{"compound": "Sn3HgPb2Se6", "space_group": "C2/m, No. 12", "system": "uniaxially strained by -3% along [010]", "method": "ωB97X", "calculated VBM–CBM gap [eV]": 4.20}
{"compound": "GaAgAu5", "space_group": "P4/mmm, No. 123", "method": "DFT (r2SCAN)", "calculated VBM–CBM gap [eV]": 0.00}
{"compound": "ordered Hg0.25Mg0.75Se0.75Te0.25", "space_group": "P3m1, No. 156", "system": "+2.4% (11-20) biaxial strain, out-of-plane dimension fixed", "method": "B3LYP+SOC", "calculated VBM–CBM gap [eV]": 1.04}
{"compound": "Sn2Ge4SiC", "space_group": "Fmm2, No. 42", "method": "optPBE-vdW", "calculated VBM–CBM gap [eV]": 0.00}
{"compound": "ordered Sn0.5Ge0.25Si0.25", "space_group": "R3m, No. 160", "method": "hybrid DFT (HSE06)", "calculated VBM–CBM gap [eV]": 0.50}
{"compound": "MgBaS2O8", "space_group": "P-3m1, No. 164", "method": "DFT (PBEsol)", "calculated VBM–CBM gap [eV]": 5.74}
{"compound": "calcium pyrovanadate", "space_group": "P-1, No. 2", "experimental value": "band gap 2.67 eV (powder, UV-visible absorption edge)", "method": "hybrid DFT (HSE06)", "calculated VBM–CBM gap [eV]": 4.55}
{"compound": "L12 Rh3Ti", "system": "uniaxially strained by +1.5% along [111]", "experimental value": "unstrained Rh3Ti (Pm-3m): band gap 0 eV (a metal, no gap)", "method": "hybrid DFT (HSE06)", "calculated VBM–CBM gap [eV]": 0.00}
{"compound": "ordered Zr0.5Ti0.5S2", "space_group": "P-3m1, No. 164", "system": "under biaxial strain of -1.5% in the (0001) plane", "method": "r²SCAN+rVV10", "calculated VBM–CBM gap [eV]": 0.49}
{"compound": "MgLiRbS2", "space_group": "I-4m2, No. 119", "system": "in the CsLiMgS2 lattice", "method": "hybrid DFT (HSE06)", "calculated VBM–CBM gap [eV]": 4.00}
{"compound": "ordered TiGe0.5Si1.5", "space_group": "P4/nmm, No. 129", "method": "HISS", "calculated VBM–CBM gap [eV]": 0.00}
{"compound": "ordered Zr0.5Ti0.5WN", "space_group": "Amm2, No. 38", "method": "PBEsol+DMFT", "calculated VBM–CBM gap [eV]": 0.00}
{"compound": "LaYGeMoO8", "space_group": "I-4, No. 82", "method": "hybrid DFT (HSE06)", "calculated VBM–CBM gap [eV]": 4.02}
{"compound": "ordered Zn0.75Cd0.25S0.25Se0.5Te0.25", "space_group": "P1, No. 1", "method": "DFT (r2SCAN)", "calculated VBM–CBM gap [eV]": 1.50}
{"compound": "ordered AlP0.5As0.5", "space_group": "P3m1, No. 156", "system": "uniaxially strained by +1.5% along [0001]", "method": "DFT (LDA)", "calculated VBM–CBM gap [eV]": 1.52}
{"compound": "GaPb2La3", "space_group": "P-3m1, No. 164", "method": "hybrid DFT (HSE06)", "calculated VBM–CBM gap [eV]": 0.00}
{"compound": "wolframite-type nickel molybdate", "experimental value": "band gap 1.7 eV (polycrystal, 295 K, optical reflectance edge)", "method": "M05", "remark": "not the ground state", "calculated VBM–CBM gap [eV]": 3.83}
{"compound": "Re3Si4", "space_group": "I4/mmm", "system": "at 16 GPa", "method": "SG4", "calculated VBM–CBM gap [eV]": 0.00}
{"compound": "SnCu3", "space_group": "P63/mmc, No. 194", "system": "under biaxial strain of +1.5% in the (11-20) plane", "experimental value": "unstrained SnCu3 (Cmcm): band gap 0 eV (metallic, no gap)", "method": "LDA+SOC", "calculated VBM–CBM gap [eV]": 0.00}
{"compound": "PtNi", "space_group": "P4/mmm, No. 123", "system": "in the RuPt lattice", "experimental value": "unstrained Pt0.5Ni0.5 (alloy, disordered fcc, Fm-3m): band gap 0 eV (a metal, no gap)", "method": "DFT (PBEsol)", "calculated VBM–CBM gap [eV]": 0.00}
{"compound": "boron monoselenide", "space_group": "R-3m, No. 166", "system": "under biaxial strain of +0.8% in the (0001) plane", "method": "DD-r²SCANH", "calculated VBM–CBM gap [eV]": 2.76}
{"compound": "w-BN", "space_group": "P63mc", "system": "-0.5% biaxial strain in the (11-20) plane", "experimental value": "unstrained BN (phase not stated): band gap 5.9 eV (298 K)", "method": "hybrid DFT (HSE06)", "calculated VBM–CBM gap [eV]": 6.62}
{"compound": "SrCuSi", "space_group": "P63/mmc", "method": "HSE03", "calculated VBM–CBM gap [eV]": 0.00}
{"compound": "Sn2Pd2Sr", "space_group": "P-1, No. 2", "method": "hybrid DFT (HSE06)", "calculated VBM–CBM gap [eV]": 0.00}